First-principles data

crystal & space group & system & functional & remark & result & experiment \\
\hline
PdSn4 & C2/m, monoclinic & substitutional antimony on the tin site (Sb_Sn) (site 3 of 3), 1 of 24 replaced & optB88-vdW & - & mean density of states in a window of roughly ±0.4 eV centred on EF 0.458 states/eV per atom & - \\
RuSn2 & I4/mcm & Au substituting for Ru, 1 in 8 & DFT-r2SCAN & - & mean density of states in a window of roughly ±0.4 eV centred on EF 0.506 states/eV per atom & - \\
Ir3La2NiP4 & P-4m2, tetragonal & neutral phosphorus-on-nickel antisite defect (P_Ni), 40-atom supercell & DFT-HSE06 & - & mean density of states in a window of roughly ±0.4 eV centred on EF 0.305 states/eV per atom & - \\
InOY3 & P6_3/mmc, hexagonal & - & DFT-HSE06 & - & mean density of states in a window of roughly ±0.4 eV centred on EF 0.750 states/eV per atom; isotropic shear modulus μ (Hill approximation) 48.51 GPa; Young's modulus (Voigt–Reuss–Hill average) 119.2 GPa; second-order elastic constant C11 143.5 GPa; second-order elastic constant C12 43.70 GPa; second-order elastic constant C13 35.01 GPa & - \\
FeIr4P3Y2 & P-4m2, tetragonal & substitutional chromium on the iron site (Cr_Fe), 1 of 4 replaced & DFT-PBEsol & doubtful & mean density of states in a window of roughly ±0.4 eV centred on EF 0.386 states/eV per atom; spin polarization near EF -3.25 %; cell spin magnetic moment 4.981 μB; maximum atom-resolved spin moment 2.218 μB & - \\
Cu4Ga2MnTi & P4/mmm, tetragonal & - & DFT-PBEsol & - & mean density of states in a window of roughly ±0.4 eV centred on EF 0.386 states/eV per atom; spin polarization near EF 6.32 %; maximum atom-resolved spin moment 3.505 μB & - \\
Li3Nb4O12Sr & Im-3, cubic & substitutional phosphorus on the oxygen site (P_O), 1 of 24 replaced & DFT-r2SCAN & - & mean density of states in a window of roughly ±0.4 eV centred on EF 0.103 states/eV per atom & - \\
CHf2N & R3m, rhombohedral & neutral nitrogen-on-carbon antisite defect (N_C), 28-atom supercell & DFT-HSE06 & - & mean density of states in a window of roughly ±0.4 eV centred on EF 0.255 states/eV per atom & - \\
Ag4Se8Sn3 & R-3m, rhombohedral & - & rev-vdW-DF2 & - & mean density of states in a window of roughly ±0.4 eV centred on EF 0.303 states/eV per atom & - \\
ZrNbMo & Imma & W substituting for Mo, 12.5% W & optB88-vdW & - & mean density of states in a window of roughly ±0.4 eV centred on EF 1.053 states/eV per atom & - \\
W4Mo3 & C2/m & neutral W vacancy (site 1 of 2), 28-atom cell & DFT-r2SCAN & - & mean density of states in a window of roughly ±0.4 eV centred on EF 0.535 states/eV per atom & - \\
Nb5BGe3 & P63/mcm & Sb substituting for Ge, 8.33% Sb & r²SCAN+D3(BJ)-ATM+SOC & - & mean density of states in a window of roughly ±0.4 eV centred on EF 0.475 states/eV per atom & - \\
NbNiAl2 & P4/mmm & Cd substituting for Al, 1 in 16 & DFT-HSE06 & - & mean density of states in a window of roughly ±0.4 eV centred on EF 0.291 states/eV per atom & - \\
Hf2Mo4CN5 & C2 & neutral N vacancy (site 2 of 3), 36-atom cell & HISS & - & mean density of states in a window of roughly ±0.4 eV centred on EF 0.269 states/eV per atom & - \\
Zr2RuPt3Si4 & P-4m2 & Ta substituting for Zr, 1 in 8 & DFT-PBEsol & - & mean density of states in a window of roughly ±0.4 eV centred on EF 0.298 states/eV per atom & - \\
C5Si4W & R3m, rhombohedral & substitutional niobium on the tungsten site (Nb_W), 1 of 4 replaced & DFT-PBEsol & - & mean density of states in a window of roughly ±0.4 eV centred on EF 0.229 states/eV per atom & - \\
Pt3Ge2 & Cmcm & Re substituting for Pt (10-fold site), 5.56% Re & DFT (LDA) & - & mean density of states in a window of roughly ±0.4 eV centred on EF 0.439 states/eV per atom & - \\
L21 Co2SnTi & - & - & DFT-r2SCAN & - & mean density of states in a window of roughly ±0.4 eV centred on EF 0.236 states/eV per atom; spin polarization near EF 84.66 %; maximum atom-resolved spin moment 1.204 μB & ordered moment = 1.03 μB (for Co, Moment per Co) \\
CuNiPt2Ti2Zn2 & P-4m2, tetragonal & neutral vacancy on the zinc sublattice (V_Zn), 32-atom supercell & AM05 & - & mean density of states in a window of roughly ±0.4 eV centred on EF 0.745 states/eV per atom & - \\
BCo2LaP & I4mm, tetragonal & neutral vacancy on the cobalt sublattice (V_Co), 25-atom supercell & r²SCAN+rVV10 & - & mean density of states in a window of roughly ±0.4 eV centred on EF 0.540 states/eV per atom & - \\
L10 AuCu & - & substitutional chromium on the gold site (Cr_Au), 1 of 16 replaced & DFT-HSE06 & - & mean density of states in a window of roughly ±0.4 eV centred on EF 0.222 states/eV per atom; spin polarization near EF -4.32 %; maximum atom-resolved spin moment 3.926 μB & - \\
BaSbAs2 & C2/m & Bi substituting for Sb, 1 in 8 & rev-vdW-DF2 & - & mean density of states in a window of roughly ±0.4 eV centred on EF 0.161 states/eV per atom & - \\
CoSe2Ti6 & P31m, trigonal & neutral cobalt-on-titanium antisite defect (Co_Ti) (12-fold site), 27-atom supercell & DFT-PBEsol & - & mean density of states in a window of roughly ±0.4 eV centred on EF 0.823 states/eV per atom & - \\
La8Sb3SnTe4 & R-3m, rhombohedral & neutral antimony-on-tellurium antisite defect (Sb_Te) (site 1 of 2), 32-atom supercell & DFT-r2SCAN & - & mean density of states in a window of roughly ±0.4 eV centred on EF 0.358 states/eV per atom & - \\